DFT results

Compound; Space group; Theory; Result; experiment
NbRhBa₂Se₆; P3̄m1; r2SCAN+rVV10; volume 25.8 A^3/atom; -
InRbH₂; Cmcm; HSE06 hybrid DFT; magnetic moment per atom 0.00 μB per atom; -
K2AgRhF6; R3; HSE06 hybrid DFT; calculated bandgap energy 4.42 eV; -
potassium hexafluoronickelate(IV) (K₂NiF₆); Fm3̄m; G₀W₀@r2SCAN; "G0W0-corrected r2SCAN minimum direct band gap 5.78 eV; difference between the direct and fundamental band gaps (G0W0 from r2SCAN) 0.02 eV"; -
SrRa₂TeO₆; Fm3̄m; r2SCAN meta-GGA; magnetic moment per atom 0.00 μB per atom; -
Cr₂Ga₃Bi₃O₁₂; Ia3̄d; r2SCAN+U; heat of formation -1.93 eV per atom; -
CuAgIBr; R3m; r2SCAN+rVV10; volume 25.5 A^3/atom; -
K4Pt3Sb2; P-3m1; r2SCAN+rVV10; heat of formation -0.48 eV per atom; -
VSr₃HO₄; Pmmm; r2SCANh; heat of formation -2.65 eV per atom; -
NiCo₃Hf₂Si₄; P4̄m2; r2SCAN meta-GGA; volume 13.2 A^3/atom; -
Gd2Co7-type Fe₇Th₂; -; r2SCAN meta-GGA; "crystallographic density D_x 9.86 g/cm³; signed distance to the hull of all other phases (positive above) 35 meV per atom; cohesive energy E_c 4.91 eV per atom; N(E_F) 0.76 per eV per atom"; -
beta-magnesium molybdate; -; r2SCAN meta-GGA; volume 13.4 A^3/atom; volume = 13.23 Å³/atom (293 K, diffraction)
AlMoTi₂; I4/mmm; r2SCAN meta-GGA; incompressibility 156 GPa; -
ZnGaSbTe; R3m; r2SCAN+rVV10; "crystallographic density D_x 5.63 g/cm³; signed distance to the hull of all other phases (positive above) 18 meV per atom; cohesive energy E_c 2.86 eV per atom"; -
(AsBr2Cl2)(BrCl2); Cmm2; r2SCAN+D4; heat of formation -0.40 eV per atom; -
Lu3O4I; Cmcm; DD-RSH-CAM with spin-orbit coupling; calculated bandgap energy 6.16 eV; -